Ti3Co2Si3 in Cmcm, #63, -2.4% uniaxial strain along [010] by r2SCAN -> lattice constant a 3.706 angstrom, unit cell dimension b 9.392 angstrom, cell parameter along the c axis 12.22 angstrom, ρ_calc 5.397 g cm⁻³, mean NN distance 2.352 angstrom, minimum distance from Co to its nearest neighbors 2.196 angstrom
TiMo2Al2 in P4/mbm, #127 by r2SCAN -> lattice constant a 6.753 angstrom, cell parameter along the c axis 3.391 angstrom, ρ_calc 6.309 g cm⁻³, mean NN distance 2.527 angstrom
In4Al2Sb3As3 in P-4m2, #115, +2.4% biaxial strain in the (001) plane by r2SCAN -> lattice constant a 4.485 angstrom, cell parameter along the c axis 18.14 angstrom, ρ_calc 5.019 g cm⁻³, mean NN distance 2.667 angstrom, minimum distance from Sb to its nearest neighbors 2.683 angstrom, maximum first-shell Sb–neighbour separation r_max 2.812 angstrom
Zr5MnSb3 in P63/mcm, #193, spins alternating (0001) planes by r2SCAN -> lattice constant a 8.692 angstrom, cell parameter along the c axis 5.833 angstrom, ρ_calc 7.627 g cm⁻³, mean NN distance 2.873 angstrom
Nb2WS2Se4 in P3m1, #156 by r²SCAN+D3(BJ) -> lattice constant a 3.350 angstrom, cell parameter along the c axis 19.62 angstrom, ρ_calc 6.528 g cm⁻³, mean NN distance 2.533 angstrom
C28H30O2S2 in P-1, #2, at 4 GPa by r²SCAN+D3(BJ) -> lattice constant a 4.555 angstrom, unit cell dimension b 7.468 angstrom, cell parameter along the c axis 14.26 angstrom, ρ_calc 1.601 g cm⁻³, mean NN distance 1.163 angstrom, minimum distance from C to its nearest neighbors 1.077 angstrom; vs lab value: C28H30O2S2 (P-1): a = 5.118, b = 7.873, c = 15.815 Å (single crystal, 293 K, single-crystal X-ray diffraction, on the paper's own axes)
Zn7Cu in Fmmm, #69, -4.5% biaxial strain in the (010) plane by r2SCAN -> lattice constant a 4.976 angstrom, unit cell dimension b 7.906 angstrom, cell parameter along the c axis 10.64 angstrom, ρ_calc 8.273 g cm⁻³, mean NN distance 2.489 angstrom, minimum distance from Zn to its nearest neighbors 2.488 angstrom
Co8NiAg in P3m1, #156 by PBEsol -> lattice constant a 2.509 angstrom, cell parameter along the c axis 20.27 angstrom, ρ_calc 9.584 g cm⁻³, mean NN distance 2.419 angstrom
AgCuIn2S4 in I-42m by HSE06 -> lattice constant a 5.664 angstrom, cell parameter along the c axis 11.44 angstrom, ρ_calc 4.792 g cm⁻³, mean NN distance 2.399 angstrom, minimum distance from In to its nearest neighbors 2.482 angstrom, maximum first-shell In–neighbour separation r_max 2.482 angstrom
PdAu3Ga6 in P3m1, #156, at 12 GPa by r2SCAN -> lattice constant a 3.878 angstrom, cell parameter along the c axis 12.81 angstrom, ρ_calc 11.10 g cm⁻³, mean NN distance 2.518 angstrom, minimum distance from Pd to its nearest neighbors 2.463 angstrom, maximum first-shell Pd–neighbour separation r_max 2.670 angstrom
TiRu6Si5 in Cmmm, #65, +0.5% uniaxial strain along [010] by r2SCAN -> lattice constant a 4.136 angstrom, unit cell dimension b 12.53 angstrom, cell parameter along the c axis 5.863 angstrom, ρ_calc 8.688 g cm⁻³, mean NN distance 2.519 angstrom, minimum distance from Ru to its nearest neighbors 2.506 angstrom
HfPd2Se6 in C2/m, #12, -1% biaxial strain in the (010) plane by r²SCAN+rVV10 -> lattice constant a 12.10 angstrom, unit cell dimension b 3.723 angstrom, cell parameter along the c axis 10.24 angstrom, ρ_calc 6.996 g cm⁻³, mean NN distance 2.525 angstrom, minimum distance from Pd to its nearest neighbors 2.473 angstrom